Simulation summary

1. tetradymite-type Bi2Te2Se (space group R-3m): HSE06+D3(BJ) computed band gap 0.38 eV [observed: band gap 0.3 eV]
2. tetragonal AsBeNa (space group P4/nmm): AM05 computed band gap 1.27 eV
3. TaZr2S5Se (space group P3m1): rVV10 (remark: without LO-TO splitting) highest zone-center phonon 367 cm-1
4. monoclinic As4Ba3Zn2 (space group C2/m): r2SCAN volume 28.2 Å³/atom [observed: volume 28.08 Å³/atom (296 K, diffraction)]
5. rock salt OZn, +1.5% isotropic strain within the (110) plane: HSE06 computed smallest direct gap 3.484 eV [observed: unstrained OZn (P63mc): band gap 3.2 eV (bulk)]
6. orthorhombic Cl2O2S (space group Fdd2), under an applied pressure of 6 GPa: rVV10 volume 16.7 Å³/atom
7. trigonal Cd2MgO8Zn5 (space group P3m1): PBEsol volume 12.8 Å³/atom
8. Ag2CdZrS4 (space group I-42m): HSE06 volume 24.9 Å³/atom
9. Cd2ZnSeTe2 (space group I-4m2), on the lattice of Hg2ZnSeTe2: LDA computed band gap 0.53 eV
10. tetragonal Ag2CdTe4Ti (space group I-42m): LDA computed smallest direct gap 0.588 eV
11. rhombohedral As4Se3 (space group R-3m): rev-vdW-DF2 formation energy -0.09 eV/atom
12. tetragonal AlH5Tl2 (space group P4/mmm): PET-OMAD-S (machine-learned potential) volume 14.7 Å³/atom
13. rhombohedral Al2Cd3Te6 (space group R3), with the lattice vectors of Zn3Al2Te6: HISS computed band gap 2.53 eV
14. SrLaNb2O6 (space group I-42m): WC (remark: doubtful: it includes the strain energy of another functional's geometry) formation energy -2.90 eV/atom
15. cubic InNY3 (space group Pm-3m): PET-OMat-S (machine-learned potential) bulk modulus 86 GPa
16. BeZnS2 (space group P-4m2): mBEEF volume 16.9 Å³/atom
17. orthorhombic Li2SSe2Si (space group Cmc21): PBEsol hole mass (harmonic mean over directions) 0.798 m_e, shear modulus (Hill average) 12.32 GPa, Young's modulus (Hill average) 32.98 GPa, Poisson's ratio (Hill average) 0.338, longitudinal speed of sound in a polycrystal 4.093 km/s
18. orthorhombic H3Na2Rb (space group Immm): r2SCAN0 computed smallest direct gap 5.141 eV
19. rhombohedral Ca2IP (space group R3m): PBEsol hole mass (harmonic mean over directions) 1.006 m_e, shear modulus (Hill average) 14.87 GPa, Young's modulus (Hill average) 39.04 GPa, elastic constant C11 71.12 GPa, elastic constant C12 22.20 GPa
20. tetragonal AgAuCo4Hf2 (space group I4/mmm): LDA magnetic moment 0.19 μB/atom
21. trigonal Cu3S5Sc3Se (space group P31m): r2SCAN computed band gap 0.42 eV
22. CoHgC4N4Se3S (space group P1), on the lattice of CdHgC4N4Se3S: PBEsol computed band gap 0.84 eV
23. trigonal GeO6PbTe (space group P312): PBEsol formation energy -1.38 eV/atom
24. rhombohedral Ca2OS (space group R-3m): MACE-MPA-0 (machine-learned potential) volume 18.3 Å³/atom
25. Hg4SSe2Te (space group I-42m): HISS+SOC computed band gap 0.15 eV
26. PtS (space group P42/mmc), -0.5% uniaxial strain along [100]: r2SCAN energy relative to the unstrained cell 0.241 meV/atom, uniaxial stress, positive in tension -0.826 GPa
27. Li2CdZnP2 (space group R3m): r2SCAN volume 17.2 Å³/atom
28. monoclinic CdPb2S2Se (space group Cm), +2% isotropic strain within the (001) plane: r2SCAN longest distance from Pb to its first shell of neighbours 3.437 Å, strain normal to the (001) plane -2.034 %
29. tetragonal NbO4Y (space group I41/amd): r2SCAN volume 14.6 Å³/atom [observed: NbO4Y (C2/c): volume 12.22 Å³/atom (diffraction)]
30. hexagonal C8Y (space group P6/mmm): HSE06 (remark: doubtful: it includes the strain energy of another functional's geometry) formation energy -0.03 eV/atom
31. CsNaI2 (space group P4/nmm): r2SCAN+D4 lowest optical phonon at the zone centre (negative if imaginary) 17.93 cm⁻¹, mean electronic relative permittivity 2.780, long-wavelength refractive index (mean over directions) 1.667, birefringence (extraordinary less ordinary index) -0.008
32. monoclinic Li2MgSnTe4 (space group P2/m): r2SCAN (remark: without LO-TO splitting) highest zone-center phonon 241 cm-1